DFT results

* orthorhombic CoGe2 [Cmce]: vdW-DF3-opt2 DOS within ~0.4 eV of EF 0.464 states/eV per atom
* trigonal Pb7Ge4Si [P3m1], on the lattice of Sn7Ge4Si: r2SCAN meta-GGA DOS within ~0.4 eV of EF 0.211 states/eV per atom
* LaYRh2 [Pm]: r2SCAN meta-GGA DOS within ~0.4 eV of EF 0.442 states/eV per atom, maximum phonon frequency at Γ (simulation cell) 155.4 1/cm, mixing energy relative to LaRh and YRh in the Cmcm structure 11.82 meV atom⁻¹
* monoclinic Zr4Ga3Si5 [Cm]: r2SCAN meta-GGA DOS within ~0.4 eV of EF 0.339 states/eV per atom
* orthorhombic SrTiPt2 [Cmmm]: AM05 DOS within ~0.4 eV of EF 0.677 states/eV per atom
* orthorhombic RuGe [Pnma]: r2SCAN meta-GGA DOS within ~0.4 eV of EF 0.744 states/eV per atom, maximum phonon frequency at Γ (simulation cell) 272.8 1/cm
* tetragonal Y6Ru4AgAu [I4/mmm]: WC DOS within ~0.4 eV of EF 0.540 states/eV per atom
* orthorhombic HfTaNi4Si4 [Cmmm]: WC DOS within ~0.4 eV of EF 0.553 states/eV per atom, mixing energy relative to HfNi2Si2 and TaNi2Si2 in the I4/mmm structure 4.870 meV atom⁻¹
* monoclinic Mg5Y [P2/m]: r2SCAN meta-GGA DOS within ~0.4 eV of EF 0.565 states/eV per atom
* orthorhombic Cu6Ag2Ge [Imm2]: DFT (PBEsol) DOS within ~0.4 eV of EF 0.298 states/eV per atom, G_VRH 34.82 GPa, aggregate Young's modulus Y (VRH) 96.58 GPa, maximum phonon frequency at Γ (simulation cell) 213.3 1/cm, mixing energy relative to Cu8Ge and Ag8Ge in the I4/mmm structure 70.92 meV atom⁻¹, VRH Poisson's ratio 0.387
* Mg3Mo2WRh6 [Cmmm]: SOGGA DOS within ~0.4 eV of EF 0.612 states/eV per atom, mixing energy relative to MgWRh2 and MgMoRh2 in the P4/mmm structure -2.415 meV atom⁻¹
* tetragonal Hf4RhAu [P4/mmm]: DFT-LDA DOS within ~0.4 eV of EF 0.595 states/eV per atom
* monoclinic ordered ScTe1.75Se0.25 [Cm]: DFT (PBEsol) DOS within ~0.4 eV of EF 0.359 states/eV per atom, G_VRH 34.34 GPa, aggregate Young's modulus Y (VRH) 86.48 GPa, maximum phonon frequency at Γ (simulation cell) 246.3 1/cm, mixing energy relative to ScTe2 and ScSe2 in the Immm structure 7.431 meV atom⁻¹, VRH Poisson's ratio 0.259
* Mg2CoZn2Cu [C2/m]: DFT (PBEsol) DOS within ~0.4 eV of EF 0.466 states/eV per atom, G_VRH 54.29 GPa, aggregate Young's modulus Y (VRH) 138.6 GPa, maximum phonon frequency at Γ (simulation cell) 318.6 1/cm, mixing energy relative to Mg2CoZn3 and Mg2CoCu3 in the R-3m structure -28.03 meV atom⁻¹, VRH Poisson's ratio 0.276
* Zr4V3CrGe4 [C2/m], at 5 GPa: DFT (PBEsol) DOS within ~0.4 eV of EF 0.505 states/eV per atom
* Cu2P [Fm-3m]: r2SCAN meta-GGA DOS within ~0.4 eV of EF 0.390 states/eV per atom
* cubic ordered Mg0.75Cd0.25PtIn [P-43m]: r2SCAN meta-GGA DOS within ~0.4 eV of EF 0.411 states/eV per atom, maximum phonon frequency at Γ (simulation cell) 239.4 1/cm, mixing energy relative to MgPtIn and CdPtIn in the F-43m structure -2.167 meV atom⁻¹
* spinel MgV2O4 [Fd-3m], +1% biaxial strain in the (001) plane: r2SCAN+D3(BJ)-ATM (remark: not the ground state) DOS within ~0.4 eV of EF 0.470 states/eV per atom, spin polarization near EF 99.61 %, maximum local spin moment 1.642 Bohr magnetons, strain energy 0.022 meV atom⁻¹, average in-plane normal stress (+ tensile, − compressive) -0.209 GPa; vs measured: MgV2O4 (Fd-3m): ordered moment 0.47 μB (for V, the component along c, at a low temperature, by neutron diffraction, on a single crystal)
* FeCo2NiB2 [Fmm2]: HISS DOS within ~0.4 eV of EF 0.173 states/eV per atom, spin polarization near EF 15.43 %, maximum local spin moment 3.021 Bohr magnetons
* ZrTi5N6 [P-3m1]: LAK DOS within ~0.4 eV of EF 0.387 states/eV per atom
* Ti6HfV2In3 [Cmmm]: HSE06 hybrid DFT DOS within ~0.4 eV of EF 0.666 states/eV per atom
* orthorhombic Ga3N2As [Imm2]: DFT (PBEsol) DOS within ~0.4 eV of EF 0.057 states/eV per atom, maximum phonon frequency at Γ (simulation cell) 584.8 1/cm
* Ta8AlGaGe2 [P422], +1.2% biaxial strain in the (001) plane: r2SCAN+SOC DOS within ~0.4 eV of EF 0.531 states/eV per atom, average in-plane normal stress (+ tensile, − compressive) 4.670 GPa
* Ta2NbV3AsP5 [Cm]: AM05 DOS within ~0.4 eV of EF 0.357 states/eV per atom